Task: estimate the WC result for Heusler YPd2In.
Answer: density of electronic states g(E) within roughly 0.2 eV on either side of the Fermi level 0.499 states/eV per atom and Fermi-surface average of vF 6.655 10⁵ m/s

Q: What does optB88-vdW give for Ta in Im-3m?
A: The volume per atom is 18.1 Å³ per atom.
Experimentally, Ta (Im-3m) has a volume of 18.01 Å³/atom (diffraction).